With HSE06 hybrid DFT, we obtain for a scandium dopant on a lanthanum site in La2NiO4 (lanthanum nickel oxide) in Cmce (12.5% Sc substitution) (remark: doubtful: the cell isn't fully relaxed) a calculated widest gap near the Fermi level of 2.857 eV, a calculated gap between filled and empty levels of 2.857 eV, a net spin moment of the cell of 8 μB and a largest spin moment on one atom of 1.724 μB. In experiments on undoped La2NiO4 (Cmce), the band gap is 4.0 eV (charge-transfer gap from optical and X-ray absorption spectra). Calculations on Pb substituting for Au (site 2 of 3) in ScAu3O6 in P-1 (16.7% Pb) with HSE06 hybrid DFT yield a calculated widest gap near the Fermi level of 0.966 eV and a calculated gap between filled and empty levels of 0.000 eV. With HSE06 hybrid DFT, we obtain for a titanium dopant on a cadmium site in α-CdP2 (1 in every 8 substituted) a calculated widest gap near the Fermi level of 1.539 eV, a calculated gap between filled and empty levels of 1.539 eV, a net spin moment of the cell of 2 μB and a largest spin moment on one atom of 1.501 μB. As measured, undoped CdP2 (phase not stated) has a band gap of 2.02 eV. With AM05, we obtain for double perovskite Cl6Cs2NaSb a calculated widest gap near the Fermi level of 3.029 eV and a calculated gap between filled and empty levels of 3.029 eV. With DD-r²SCANH, we obtain for a neutral Ba vacancy (site 2 of 2) in Ba3HfTi2O9 in P-3m1 (30-atom cell) (remark: doubtful: a hybrid seldom loses a moment, so this one has probably kept a false state from its start) a calculated widest gap near the Fermi level of 3.189 eV, a calculated gap between filled and empty levels of 0.000 eV, a net spin moment of the cell of 0.000 μB and a largest spin moment on one atom of 0.182 μB. Calculations on a neutral oxygen-site vacancy (4-fold site) in Bi2InFeO6 (bismuth indium iron oxide) in R3 (simulation box of 30 atoms) with DD-r²SCANH yield a calculated widest gap near the Fermi level of 1.714 eV, a calculated gap between filled and empty levels of 1.714 eV, a net spin moment of the cell of 15 μB and a largest spin moment on one atom of 4.185 μB. Calculations on a magnesium dopant on an indium site in ordered In0.25Al0.75P0.25As0.75 in Pmm2 (1 in every 4 substituted) with DFT (PBEsol) yield a calculated widest gap near the Fermi level of 1.125 eV and a calculated gap between filled and empty levels of 0.000 eV. With HSE06+D3(BJ), we obtain for Cl substituting for Se in GeSe2 in C2/m (1 in 24) (remark: doubtful: a missing or small moment may come from starting with too little spin, or none) a calculated widest gap near the Fermi level of 1.393 eV and a calculated gap between filled and empty levels of 0.000 eV. As measured, undoped GeSe2 (P21/c) has a band gap of 2.74 eV (at an unstated temperature). With rMS-RPBEl, we obtain for skippenite (Bi2Se2Te) in R-3m a calculated widest gap near the Fermi level of 0.636 eV and a calculated gap between filled and empty levels of 0.636 eV. As measured, Bi2Se2Te (alloy, R-3m) has a band gap of 0.25 eV (ARPES at 10-80 K). With DFT-LDA, we obtain for a tin dopant on a bismuth site in RbK2BiI6 (rubidium potassium bismuth iodide) in R3 (1 in every 4 substituted) a calculated widest gap near the Fermi level of 1.956 eV and a calculated gap between filled and empty levels of 0.028 eV. With DFT (PBEsol), we obtain for a titanium dopant on an yttrium site in Y3InO6 (yttrium indium oxide) in R-3 (1 in every 12 substituted) a calculated widest gap near the Fermi level of 3.510 eV and a calculated gap between filled and empty levels of 0.000 eV. In the lab, Y1.5In0.5O3 (alloy, Ia-3) shows a band gap of 4.7 eV (film, UV-vis transmission). Calculations on At2Mn in C2/m with DD-r²SCANH yield a calculated widest gap near the Fermi level of 3.094 eV, a calculated gap between filled and empty levels of 3.094 eV and a largest spin moment on one atom of 4.533 μB.